First-principles data

Task: estimate the r2SCAN+rVV10 result for As substituting for Se in WSeTe (Pmmn) (1 in 8).
Answer: lattice constant a 3.427 Å, lattice parameter b 13.74 Å, c lattice constant 5.928 Å, average nearest-neighbor distance at the 3-coordinate dopant site 2.546 Å and ΔV_atom/V_atom -0.488 %

Task: estimate the DFT-r2SCAN result for SrLaAgSTe2 (Cmcm).
Answer: lattice constant a 4.469 Å, lattice parameter b 14.65 Å and c lattice constant 10.96 Å

Q: What does DFT-r2SCAN give for a P_N center in GaFeMn6N2 (Fm-3m, cubic) (1 in 8)?
A: The lattice constant a is 7.915 Å, the average nearest-neighbor distance at the 6-coordinate dopant site is 2.242 Å and the ΔV_atom/V_atom is 1.810 %.

Q: What does DFT-r2SCAN give for Al6Ag6Ca (C2/m, monoclinic)?
A: The lattice constant a is 10.81 Å, the lattice parameter b is 9.054 Å and the c lattice constant is 5.369 Å.

Q: What does DFT-PBEsol give for EuLi2GeS4 (I-42m, tetragonal)?
A: The lattice constant a is 6.489 Å and the c lattice constant is 7.469 Å.
In the lab, it shows a = 6.545, c = 7.696 Å (tetragonal, 173 K).

Task: estimate the DFT-r2SCAN result for ordered In0.5Ga0.5As0.5Sb0.5 (P2221, orthorhombic).
Answer: lattice constant a 6.113 Å, lattice parameter b 6.156 Å and c lattice constant 6.098 Å

Task: estimate the DFT-r2SCAN result for a Sn_Sb center in MnBa3Sb2O9 (P-3m1, trigonal) (1 in 4).
Answer: lattice constant a 5.789 Å, c lattice constant 7.112 Å, average nearest-neighbor distance at the 6-coordinate dopant site 2.080 Å and ΔV_atom/V_atom -1.220 %

Task: estimate the DFT-r2SCAN result for VW2Si6 (I4/mmm).
Answer: lattice constant a 3.181 Å, c lattice constant 23.36 Å, D_calc 8.248 g cm⁻³, nearest-neighbor distance averaged over all atoms 2.549 Å and minimum nearest-neighbour distance 2.472 Å

Q: What does DFT-PBEsol give for AlRhU (P-62m, hexagonal)?
A: The lattice constant a is 6.710 Å and the c lattice constant is 4.135 Å.
As measured, it has a = 6.965 Å.

Q: What does r2SCAN+rVV10 give for Mo2WZrS8 (P-6m2, hexagonal)?
A: The lattice constant a is 3.265 Å and the c lattice constant is 24.81 Å.

Q: What does DFT-r2SCAN give for Au2V4CN (P-3m1, trigonal)?
A: The lattice constant a is 2.934 Å and the c lattice constant is 13.17 Å.

Task: estimate the DFT-r2SCAN result for a Sn_In center in InPd6Mo (P4/mmm, tetragonal) (1 in 4).
Answer: lattice constant a 3.946 Å, c lattice constant 7.936 Å, average nearest-neighbor distance at the 12-coordinate dopant site 2.832 Å and ΔV_atom/V_atom 0.095 %

Q: What does DFT-r2SCAN give for PdIr2Ti3 (P4/mmm, tetragonal)?
A: The lattice constant a is 2.900 Å, the c lattice constant is 10.77 Å, the D_calc is 11.64 g cm⁻³, the nearest-neighbor distance averaged over all atoms is 2.705 Å and the minimum nearest-neighbour distance is 2.684 Å.

Task: estimate the DFT-r2SCAN result for a Sn_Ge center in Co2MnGe (Fm-3m, cubic) (1 in 8).
Answer: lattice constant a 5.720 Å, average nearest-neighbor distance at the 8-coordinate dopant site 2.545 Å and ΔV_atom/V_atom 1.840 %

Task: estimate the DFT-PBEsol result for a Zn_Al center (12-fold site) in Al8Fe4Hf (I4/mmm, tetragonal) (1 in 32).
Answer: lattice constant a 8.489 Å, c lattice constant 4.921 Å, average nearest-neighbor distance at the 12-coordinate dopant site 2.669 Å and ΔV_atom/V_atom -0.074 %

Q: What does DFT-r2SCAN give for an Ag_Pt center in AuPdPt2Mg4 (R-3m, rhombohedral) (1 in 8)?
A: The lattice constant a is 4.504 Å, the c lattice constant is 22.07 Å, the average nearest-neighbor distance at the 8-coordinate dopant site is 2.818 Å and the ΔV_atom/V_atom is 0.889 %.